Calculated properties

We ran PBE on CdMn$_3$Te$_4$ (P$\bar{3}$m1, no. 164) (+1% uniaxial strain along [11-20]) (remark: not the ground state) and found that its mean transverse strain is -0.367 %.
We ran PW91 on BaGeF6 (R-3m) (+0.8% biaxial strain in the (0001) plane) and found that its calculated smallest direct gap is 5.545 eV.
When ordered Ta$_{0.25}$Nb$_{0.75}$C (Pm$\bar{3}$m, no. 221) is calculated with PBEsol, the volume is 11.0 Å³/atom.
We ran PBE on dimolybdenum carbide (Mo$_2$C) (Pbcn, no. 60) (+1% biaxial strain in the (001) plane) and found that its longest distance from Mo to its first shell of neighbours is 2.139 Å and its strain normal to the (001) plane is -0.798 %.
We ran PBEsol on ordered Ge$_{0.5}$SiSn$_{0.5}$C (Cm, no. 8) and found that its volume is 15.0 Å³/atom.
When a two-dimensional structure of ordered W$_{0.5}$Mo$_{0.5}$S$_2$ (+0.75% biaxial strain in its plane) is calculated with Stillinger-Weber (force field), the energy relative to the unstrained cell is 1.419 meV/atom and the mean in-plane stress, positive in tension is 1.052 N/m.
We ran PBEsol on Cu$_3$MgO$_4$ (Cm, no. 8) (at 5 GPa) and found that its lattice constant a is 11.75 Å, its lattice constant b is 3.154 Å, its lattice constant c is 5.344 Å, its density is 5.286 g/cm³, its mean distance to the nearest neighbour is 1.905 Å and its mean distance from the Cu site to its 4 nearest neighbours is 1.922 Å.
When ThCo2Ge2 (P4/nmm) (no spin) is calculated with PBEsol, the density of states within about 0.2 eV of the Fermi level is 0.915 states/eV per atom and the energy relative to the ferromagnetic start is 1.28 meV per Co atom.
We ran PBE0@PBE on cubic boron arsenide and found that its calculated smallest direct gap is 4.734 eV. In the lab, BAs (F-43m) shows a smallest direct gap of 4.12 eV (298 K, ellipsometry).
When C$_5$SiSn$_6$ (Cm, no. 8) (at 6 GPa) is calculated with PBEsol, the density of states within about 0.4 eV of the Fermi level is 0.258 states/eV per atom.
When tin(II) bromide (SnBr$_2$) (Pnma, no. 62) (-1.2% biaxial strain in the (001) plane) is calculated with vdW-DF-C09, the mean electron mass is 0.83 m_e.
We ran GW (G₀W₀@PBE) on boron nitride (BN) (Fmm2, no. 42) and found that its calculated band gap is 5.00 eV. Experimentally, BN (phase not stated) has a band gap of 5.8 eV (298 K).
We ran PBEsol on a two-dimensional structure of gallium telluride (GaTe) and found that its electron affinity is 3.82 eV.
We ran PBE on GeSi4 (R-3m) and found that its lattice constant a is 3.903 Å, its lattice constant c is 47.82 Å, its density is 2.921 g/cm³ and its mean distance to the nearest neighbour is 2.382 Å.
We ran HSEsol on lanthanum scandate (LaScO$_3$) (P$\bar{3}$m1, no. 164) and found that its calculated smallest direct gap is 4.571 eV. In experiments on LaScO3 (Pnma), the band gap is 6.0 eV (onset of optical conductivity).
We ran r2SCAN on hexagonal ReSe₄Ta (P6̄m2) and found that its density of states within about 0.2 eV of the Fermi level is 0.718 states/eV per atom.